Simulation summary

r2SCAN+rVV10 run on Sr₃OI₄ in #2 finished: calculated band gap = 3.61 eV
r2SCAN, from the optical spectrum run on Li3MgPd2Si2 in R3m finished: plasma energy of the free electrons = 7.03 eV
GGA-PBEsol run on Rh₂BaSi₂ in #139 finished: formation energy = -0.89 eV per atom
HSE run on CuSm₂Li₂As₃ in #186 (remark: 4f levels left out) finished: calculated band gap = 0.24 eV
HSE run on dimercury(I) monofluorophosphate in #8 finished: calculated least direct gap = 3.74 eV
r²SCAN run on TcLaGe in #129 finished: formation energy = -0.55 eV per atom
r²SCAN run on LaPt3B in P4mm finished: density = 14.55 g/cm³, energy above competing phases = -46 meV/atom, cohesive energy = 6.41 eV/atom, states at Fermi level = 0.11 per eV per atom
r2SCAN+rVV10 run on Cs₂Ge₂IBr₅ in #6 finished: density = 4.30 g/cm³, energy above competing phases = 5 meV/atom, cohesive energy = 3.04 eV/atom
GGA-PBEsol run on PtNaB in #187 finished: volume = 16.7 Å³ per atom
isotropic Eliashberg theory in PBEsol run on antiperovskite Sc3InB in Pm-3m finished: superconducting temperature by isotropic Eliashberg theory = 5.4 K
GGA-PBEsol run on Li4ZnAl in P3m1 finished: resistivity at 300 K = 14.1 μΩ cm
r2SCAN+D4 run on Lu2CCl2 in R-3m finished: density-of-states mass of the electrons = 2.72 mₑ, electrons' least distance to the next band, among the states near their edge = 3.47 eV, electron mass in the lightest direction = 0.34 mₑ, electron mass in the heaviest direction = 46.15 mₑ, electrons' distance to the next band at their edge = 3.55 eV, density-of-states mass of the holes = 5.11 mₑ
r2SCAN+rVV10 run on lithium tetrafluoroberyllate in #70 finished: formation energy = -3.32 eV per atom [lab value: Li2BeF4 (R-3): formation enthalpy = -2273 kJ/mol (298 K, Kubaschewski's thermochemical tables)]
r²SCAN run on Zr₂ScNaN₄ in #166 (remark: without LO-TO splitting) finished: highest zone-center phonon frequency = 640 cm⁻¹
r2SCAN+rVV10 run on CoLuC in #131 finished: formation energy = -0.40 eV per atom
r²SCAN run on BeOs₄ReW₂B₂ in #127 finished: net magnetic moment = 0.00 μB per atom
r²SCAN run on lithium aluminum disulfide in #92 finished: net magnetic moment = 0.00 μB per atom
r²SCAN run on Ba₃Si₂S in #65 finished: density = 4.17 g/cm³, energy above competing phases = 56 meV/atom, cohesive energy = 4.17 eV/atom, states at Fermi level = 0.26 per eV per atom
HSE run on BeHgCl₃ in #12 finished: calculated band gap = 4.20 eV
r²SCAN run on indium thiobromide in #160 finished: density-of-states mass of the electrons = 1.06 mₑ, electron mass in the lightest direction = 0.46 mₑ, electron mass in the heaviest direction = 0.60 mₑ, electrons' distance to the next band at their edge = 2.86 eV, density-of-states mass of the holes in r2SCAN = 6.25 mₑ, hole mass in the lightest direction = 0.53 mₑ
optB86b-vdW run on Ga₂HgTe₂Cl₄ in #10 finished: calculated least direct gap = 1.97 eV
a calculation of effective masses (r2SCAN on HSE06's structure, without spin-orbit coupling) run on NaGe₂N₃ in #36 finished: hole mass in the lightest direction = 1.73 mₑ, hole mass in the heaviest direction = 6.05 mₑ, holes' distance to the next band at their edge = 0.06 eV, electrons' least distance to the next band, among the states near their edge = 1.81 eV, holes' least distance to the next band, among the states near their edge = 0.00 eV
Boltzmann equation in PET-MAD, on a structure that the potential relaxed and DFT didn't run on Th2O2SeS in P4/nmm, temperature: 300 finished: mean lattice thermal conductivity at 300 K by the Boltzmann equation in a learned potential = 6.36 W/(m K), lattice thermal conductivity in its best direction at 300 K by the Boltzmann equation in a learned potential = 8.40 W/(m K), lattice thermal conductivity in its worst direction at 300 K by the Boltzmann equation in a learned potential = 2.30 W/(m K), ratio of the best direction's lattice thermal conductivity to the worst's at 300 K by the Boltzmann equation in a learned potential = 3.65, mean lattice thermal conductivity with one isotope of each element at 300 K by the Boltzmann equation in a learned potential = 6.46 W/(m K), mean width of the phonons, as a share of their frequency, at 300 K by the Boltzmann equation in a learned potential = 1.1 %
r2SCAN+U run on CuCrO2 in P63/mmc finished: largest atomic moment = 2.44 μB, magnetisation = 0.00 T, lead of parallel spins over the best other order = -4 meV per magnetic atom [lab value: CuCrO2 (R-3m): ordered moment = 2.8 μB (for Cr, give or take 0.2, the largest moment of an elliptical helix, at 5 K, by neutron diffraction, on a single crystal)]